DFT results

CaAlSiN3 (Cc) was studied in r²SCAN-L, where its volume equals 12 Å3/atom.
Experiment gives ScB2 (P6/mmm) a = 3.146, c = 3.517 Å (AlB2 type). Within vdW-DF3-opt2, AlB2-type ScB2 is found to have a cell length a of 3.131 Å and a lattice parameter c of 3.502 Å.
Measurements on BiSBr (Pnma) find a smallest direct gap of 2.03 eV (film, photothermal deflection spectroscopy). Within LAK, demicheleite-(Br) (BiSBr) (Pnma) (on the r2SCAN+rVV10 structure) is found to have a calculated smallest valence-to-conduction band separation at the same k-point of 2.65 eV.
In experiments on TiAl (P4/mmm), the formation enthalpy is -72.7 kJ/mol, or -0.377 eV per atom. Within BLYP, gamma TiAl is found to have a ΔEf of -0.4 eV per atom.
In experiments on CaTe (Fm-3m), a = 6.34 Å (rock-salt, 298 K). rock-salt CaTe was studied in r²SCAN+rVV10, where its cell length a equals 6.348 Å.
CuAu-type NbIr was studied in SCAN, where its C33 equals 508 GPa, its C44 equals 138 GPa and its C66 equals 54.5 GPa.
In experiments on HfB2 (P6/mmm), the bulk modulus is 282 GPa (powder, radial X-ray diffraction under pressure). Within r²SCAN0, AlB2-type HfB2 is found to have a K0 of 266 GPa.
Within r²SCAN0, Ba3Er2P4S16 (Pbcn) is found to have a ΔEf of -1.5 eV per atom.